Pb3ZnSeTe3 (Amm2) by PET-MAD-S 1.6 (machine-learned potential) -> volume 33.6 Å³/atom
rhombohedral strontium zirconium nitride SrZrN2 (R-3m, no. 166) by vdW-DF2 -> volume 15.6 Å³/atom
tetragonal tin hafnium oxide Sn2HfO4 (P42/mbc, no. 135) by r²SCAN -> volume 17.2 Å³/atom
monoclinic TaNbPt2Pd8 intermetallic (C2/m, no. 12) by r2SCAN+SOC -> volume 15.3 Å³/atom
K2SrSnS4 (I-42m), -4.5% biaxial strain in the (001) plane by r²SCAN -> volume 25.1 Å³/atom
orthorhombic LaIrRh intermetallic (Imma, no. 74) by r2SCAN+rVV10 -> volume 18.6 Å³/atom
orthorhombic tungsten aluminum oxide WAlO4 (Cmmm, no. 65), (010)-plane biaxial strain: +3.6% by GGA-PBEsol -> volume 10.4 Å³/atom; vs lab value: unstrained WAlO4 (C2/m): volume 9.78 Å³/atom (diffraction)
YZrInGa (P4mm) by GGA-PBEsol -> volume 21.4 Å³/atom
tetragonal gallium aluminum nitride GaAlN2 (P4/nmm, no. 129) by SCAN -> volume 8.8 Å³/atom
InAlSb2 (P-4m2), -1% biaxial strain in the (001) plane by mBEEF -> volume 31.7 Å³/atom
tetragonal RuIrGa2 intermetallic (P4/mmm, no. 123) by PET-OMAD-S (machine-learned potential) -> volume 13.5 Å³/atom
triclinic silver tin fluoride AgSnF6 (P-1, no. 2) by r²SCAN -> volume 14.6 Å³/atom; vs lab value: volume 14.73 Å³/atom (diffraction)